DFT results

Within r2SCAN+D3(BJ), neutral La on the Ca site (La_Ca) in ZnLa2Ca (P4/mmm, no. 123) (32-atom cell) is found to have an electronic density of states near the Fermi level (within about 0.4 eV) of 1.121 states/eV per atom.

As incorporated on the N sublattice (As_N) in In6NP5 (P3m1, no. 156) (1 in 4) was studied in r²SCAN, where its unit-cell parameter a equals 4.108 Å, its unit cell dimension c equals 20.11 Å, its mean distance between the dopant and its 4 nearest neighbours equals 2.663 Å and its volumetric strain based on volume per atom equals 2.071 %.

Ni5Co4 (I4/mmm, no. 139) was studied in r²SCAN, where its unit-cell parameter a equals 7.411 Å, its unit cell dimension c equals 3.474 Å, its density equals 9.210 g cm⁻³, its mean nearest-neighbour (NN) spacing equals 2.440 Å and its shortest interatomic distance equals 2.423 Å.

Yb9Si13Ge2 (R3, no. 146) (far pair) was studied in r2SCAN-L (remark: doubtful), where its electronic density of states near the Fermi level (within about 0.4 eV) equals 0.366 states/eV per atom.

Within revTPSS, a neutral Cr vacancy in HfCr2 (Fd-3m) (24-atom cell) is found to have an electronic density of states near the Fermi level (within about 0.4 eV) of 0.984 states/eV per atom.

A sheet of TaMoS2Se2 (Pmc21) (2 layers) was studied in r2SCAN+D3(BJ), where its cleavage energy Ecl equals 0.47 J m⁻².

Within WC+SOC, Pd substituting for Ag (13-fold site) in Ca2ScAg3 (P4/mmm) (16.7% Pd) (remark: doubtful: the k-mesh, or the interpolation on it, may be too coarse) is found to have an electronic density of states near the Fermi level (within about 0.4 eV) of 0.667 states/eV per atom.

Within LDA, a neutral Se vacancy (site 1 of 4) in CdZnSSe (P3m1) (48-atom cell, from the pure elements) (remark: doubtful: it includes the strain energy of another functional's geometry) is found to have an E_f of 2.52 eV.

Ti2Ge(001) surface (P4/nmm, no. 129) (14.2 Å film) was studied in HSE06, where its theoretical band gap equals 0.00 eV.

Fe incorporated on the vanadium sublattice (Fe_V) in GaV2C (P6_3/mmc, no. 194) (1 in 16) was studied in r²SCAN, where its substitution energy E_sub equals 1.67 eV.

Within LDA, a (100) slab of gallium antimonide (GaSb) (I-4m2, no. 119) (13.6 Å film) is found to have a workfunction of 4.57 eV. As measured, GaSb (F-43m) has a work function of 4 eV (single crystal, (100) face, p-type).

Co incorporated on the Pd sublattice (Co_Pd) in Ni7Pd2La3 (C2/m, no. 12) (1 in 6) was studied in r2SCAN+rVV10 (remark: doubtful: it includes the strain energy of another functional's geometry), where its substitution energy E_sub equals 1.21 eV.

L12 Pt3Pb (Pm-3m) was studied in PET-OMAD-S (machine-learned potential), where its average volume per atom equals 16.8 Å³ per atom. Measurements on it find a volume of 16.71 Å³/atom (diffraction).

Within GGA-PBEsol, the (010) surface of Mg3LaY2Ir3 (Amm2) (12.5 Å film) is found to have a theoretical band gap of 0.00 eV.

A neutral Sr vacancy (6-fold site) in Sr4Te3 (R-3m) (28-atom cell, Sr-rich) was studied in AM05 (remark: doubtful: it includes the strain energy of another functional's geometry), where its E_f equals 2.66 eV.

Within r2SCAN+D3(BJ)-ATM, a neutral Ag monovacancy (v_Ag) in VAgBeO4 (I-4, no. 82) (35-atom cell, from the pure elements) is found to have an E_f of 1.34 eV.